DFT results

DFT-r2SCAN gives SrLa4Si3O13 in P63 a formation energy from the elements of -3.56 eV per atom.
DFT-r2SCAN predicts that Hf5TiC5 in C2/m has a formation energy from the elements of -0.94 eV per atom.
r²SCAN+rVV10 predicts that GaSiP in Imm2 has a formation energy from the elements of -0.30 eV per atom.
HSEsol gives SnHgCu₂Te₃Se in Cm a formation energy from the elements of -0.28 eV per atom.
DFT-r2SCAN gives YPb₂SbO₆ in C2/c a formation energy from the elements of -2.07 eV per atom.
r²SCAN+U gives FeCaO₂ in R3̄m a formation energy from the elements of -2.34 eV per atom.
r²SCAN+rVV10 predicts that dolomite CaMg(CO3)2 in R-3 has a formation energy from the elements of -2.37 eV per atom. As measured, CaMg(CO3)2 (R-3) has a formation enthalpy of -2324.5 kJ/mol (dolomite, 298 K).
DFT-r2SCAN predicts that LiYSe2 in R-3m has a formation energy from the elements of -1.97 eV per atom.
DFT-r2SCAN predicts that RbCd4Bi3 in P4/mmm has a formation energy from the elements of -0.18 eV per atom.
vdW-DF3-opt2 predicts that Y4N3 in R-3m has a formation energy from the elements of -1.67 eV per atom.
r²SCAN+rVV10 predicts that CuSb₃ in R3̄m has a formation energy from the elements of 0.12 eV per atom.
DFT-r2SCAN predicts that PtNi₂Si₄ in R3̄m has a formation energy from the elements of -0.48 eV per atom.
DFT-r2SCAN gives Pd₁₆B₃ in C2/c a formation energy from the elements of -0.22 eV per atom.
DFT-HSE06 gives tetragonal perovskite TaNaO₃ a formation energy from the elements of -2.73 eV per atom. Experiment gives TaNaO3 (orthorhombic perovskite, Pnma) a formation enthalpy of -1378 kJ/mol, or -2.856 eV/atom (powder, 298 K, oxide melt solution calorimetry with thermochemical cycle).
r²SCAN+rVV10 predicts that RaF2 in Fm-3m has a formation energy from the elements of -4.11 eV per atom.
DFT-PBEsol gives TiTaSe in P4/nmm a formation energy from the elements of -0.79 eV per atom.